Computed values

| Compound | Space group | System | Theory | Remark | Result | observed |
|---|---|---|---|---|---|---|
| V$_2$MoReSeS$_7$ | - | sheet | PBEsol | doubtful | VBM depth below vacuum 5.48 eV | - |
| Nb4TaVC2N4 | Cm | - | r2SCAN | - | smallest first-neighbour distance of tantalum 2.202 Å; longest Ta–neighbour distance in the first coordination sphere 2.222 Å | - |
| wurtzite HgS | P63mc | - | PET-OMAD-S (machine-learned potential) | - | bulk modulus 58 GPa | HgS (phase not stated): bulk modulus = 68.6 GPa |
| Hf$_2$TiO$_6$ | Immm | - | r2SCAN | - | density 9.073 g/cc; average nearest-neighbor distance 2.120 Å; lattice parameter a 3.523 Å; lattice constant b 4.962 Å; c 10.49 Å; average nearest-neighbor distance at the 8-coordinate Ti site 2.117 Å | - |
| hexagonal WO$_3$ | P6/mmm | +1.6% [0001] uniaxial strain | PBEsol | - | lattice parameter a 7.400 Å; c 3.869 Å; density 6.295 g/cc; average nearest-neighbor distance 1.912 Å; smallest first-neighbour distance of tungsten 1.905 Å; longest W–neighbour distance in the first coordination sphere 1.935 Å | unstrained WO3 (P21/c): density = 7.16 g/cm³ (specific gravity); unstrained WO3 (P6/mmm): a = 7.298, c = 3.899 Å (diffraction) |
| Sr$_3$Ni$_2$O$_5$ | Immm | (100) biaxial strain, ε = +2.4% | rigid-ion Morse (force field) | doubtful: it relaxed to a cell whose proportions differ from the given one's by over 8% | average volume per atom 15.1 Å^3/atom | - |
| YScInN$_3$ | P3m1 | (11$\bar{2}$0) biaxial strain, ε = -2.4% | B3LYP | - | calculated bandgap 2.68 eV | - |
| MgGaCH | P4/mmm | - | PBE | - | calculated bandgap 0.00 eV | - |
| BN | P$\bar{6}$m2 | under biaxial strain of -2.4% in the (0001) plane, other dimensions fixed | rev-vdW-DF2 | without LO-TO splitting | highest phonon wavenumber at q = 0 (without LO–TO splitting) 1481 cm-1 | unstrained BN (hexagonal, AA' stacking, P63/mmc): highest zone-centre phonon = 1367 cm⁻¹ (infrared spectroscopy) |
| TiVGe$_2$ | Pmm2 | - | LDA+SOC | - | mean density of states in a window of roughly ±0.2 eV centred on E$_F$ 0.685 states/eV per atom; Fermi velocity averaged over the Fermi surface 3.809 10⁵ m/s | - |
| Fe$_2$Pt$_2$PdNi$_3$ | Pmm2 | uniaxial ε_[001] = -4.5%, ε$_⊥$ = 0 | PBEsol | - | calculated bandgap 0.00 eV | - |
| TaSnSe$_4$ | P$\bar{3}$m1 | - | LDA | doubtful: it includes the strain energy of another functional's geometry | formation energy -0.52 eV/atom | - |